Computed values

Compound & Symmetry & System & Functional & Remark & Result & measured \\
\hline
Ag4 Au5 Zn1 & P2/m & - & DFT (r2SCAN) & - & θ$_D$^el 164.4 K & - \\
Fe1 Ni2 & P2/m & - & DFT (r2SCAN) & - & magnetic moment 1.42 μB per atom & Fe1 Ni2 (alloy, Fm-3m): saturation moment per atom = 1.444 μB (2 K, SQUID) \\
Cu3AuS2 & R32 & +3% uniaxial strain along [0001] & DFT (PBEsol) & - & hole conductivity effective mass (directional harmonic mean) 1.436 m_e; total energy per atom referenced to zero strain 2.928 meV per atom; uniaxial stress (tension positive) 1.651 GPa & - \\
Hf1 N1 Ti1 & P4/nmm & - & DFT (r2SCAN) & - & ρ 9.754 g/cm^3; nearest-neighbor distance averaged over all atoms 2.135 Å; a-axis length 3.209 Å; length of lattice vector c 7.947 Å; Ti-site bond distance averaged over the first neighbor shell 2.094 Å & - \\
ordered GaSe$_{0.25}$S$_{0.75}$ & Cm & - & r²SCAN+D3(BJ) & doubtful: it includes the strain energy of another functional's geometry & E$_f$ -0.79 eV per atom & - \\
antiperovskite Sc$_3$InN & - & - & hybrid DFT (HSE06) & - & V/N 17.6 Å³/atom & volume = 17.60 Å³/atom (diffraction) \\
B1 Mn2 & I4/mcm & - & DFT (LDA) & - & density of states N(E) averaged over approximately E$_F$ ± 0.2 eV 0.809 states/eV per atom & - \\
B2 Pt3 Yb1 & P6/mmm & - & TPSS & - & V/N 13.8 Å³/atom & - \\
Ca2 Hg1 O3 & P-3m1 & - & hybrid DFT (HSE06) & - & calculated band gap 2.53 eV & - \\
USb & P63/mmc & started as NiAs type & MS0 & - & density of states N(E) averaged over approximately E$_F$ ± 0.2 eV 1.723 states/eV per atom; ⟨v$_F$⟩ 1.102 10⁵ m/s; electron spin polarization in an energy window around E$_F$ 79.42 %; highest spin magnetic moment among all atomic sites 2.683 μ_B; relative energy (rocksalt phase = 0) 32.54 meV per atom & USb (Fm-3m): ordered moment = 2.73 μB (for U) \\
Pb1 S3 Zn2 & P3m1 & - & DD-PBE0 & - & calculated minimum direct energy gap 2.157 eV & - \\
D019 Fe3Ge & P63/mmc & +1.2% uniaxial strain along [0001] & r²SCAN-L & - & magnetic moment 1.65 μB per atom & Fe3Ge (P63/mmc): net moment = 1.64 μB/atom (give or take 0.09, at 5 K, by vibrating-sample magnetometry, on a polycrystal) \\
Al5 Co1 Mn4 & P4/mmm & (001) plane strained biaxially by +0.5% & PET-OMat-S (machine-learned potential) & - & total energy per atom referenced to zero strain 0.455 meV per atom; average in-plane stress (tensile positive) 1.111 GPa & - \\
Cd2SeTe & - & sheet & hybrid DFT (HSE06) & doubtful: this k-mesh is coarse for a metal & WF 4.90 eV & - \\
Ag1 Co3 Ni2 Ta2 & Cmmm & - & MACE-MPA-0 (machine-learned potential) & - & V/N 13.0 Å³/atom & - \\
Co1 Cu2 & P2$_1$/m & - & PBEsol+DMFT & not the ground state & calculated band gap 0.00 eV & - \\
B1 Pt2 & Pnnm & - & hybrid DFT (HSE06) & - & density of states N(E) averaged over approximately E$_F$ ± 0.2 eV 0.166 states/eV per atom & - \\
C2 Hf1 N2 Ti3 & R-3m & - & DFT (LDA) & - & density of states N(E) averaged over approximately E$_F$ ± 0.2 eV 0.328 states/eV per atom & - \\
Ge1 S2 Se2 Sn1 & Cm & - & HSE06+D3(BJ) & doubtful & hole conductivity effective mass (directional harmonic mean) 0.514 m_e & - \\
Al1 Ga1 P1 Sb1 & Pm & - & PBE0 & - & calculated minimum direct energy gap 1.290 eV & - \\
Pb2 Te3 Zn1 & Immm & - & OFR2 & - & density of states N(E) averaged over approximately E$_F$ ± 0.2 eV 0.085 states/eV per atom & - \\
Ir1 Pb4 Rh1 & P4/mmm & - & PET-OMat-S (machine-learned potential) & - & bulk modulus 83 GPa & - \\
Cr2 N5 Nb2 V1 & R3m & - & MACE-MPA-0 (machine-learned potential) & without LO-TO splitting & highest-frequency Γ mode without LO–TO splitting 499 1/cm & - \\
As2 Te1 Zr2 & Immm & - & DFT (r2SCAN) & - & ρ 5.767 g/cm^3; nearest-neighbor distance averaged over all atoms 2.735 Å; a-axis length 3.952 Å; b lattice parameter 5.349 Å; length of lattice vector c 12.53 Å; mean distance between the arsenic site and the 4 closest atoms 2.683 Å & - \\
Cu3 Ni1 Pd1 Sc1 & R3m & (0001) plane strained biaxially by +1% & DFT (r2SCAN) & - & V/N 13.4 Å³/atom & - \\
Cu6SnO8 & Fm-3m & - & DFT (PBEsol) & - & min. optical phonon freq. at Γ (imag. as negative) 92.36 1/cm; reflectivity at 589 nm 29.25 %; refractive index n (λ = 589 nm) 2.670; extinction coefficient at 589 nm 1.276; refractive index n (λ = 193 nm) 1.428; extinction coefficient at 193 nm 1.022 & - \\
NaCrO2 & C2/m & - & DFT (PBEsol) & - & magnetic moment 0.00 μB per atom & - \\
Hf2Zr3N4 & P-3m1 & -1.5% biaxial strain in the (0001) plane & DFT (PBEsol) & - & V/N 12.7 Å³/atom & - \\
Al4CN2Se & I-42m & - & hybrid DFT (HSE06) & - & V/N 13.1 Å³/atom & - \\
Mg1 Pb2 Se5 Sn2 & R-3m & lattice parameters set to Pb$_2$MgSn$_2$S$_5$ values & DFT (r2SCAN) & - & density of states N(E) averaged over approximately E$_F$ ± 0.2 eV 0.033 states/eV per atom & - \\
ordered Ge$_{0.9}$Sn$_{0.1}$ & I-4 & - & DFT (PBEsol) & - & E$_f$ 0.01 eV per atom & - \\
B2 Nb1 V1 & P2$_1$/m & ordered, space group P21/m, 60% unlike pairs & RPA@r²SCAN & - & total-energy difference E − E(ordered Amm2) 13.57 meV per atom & - \\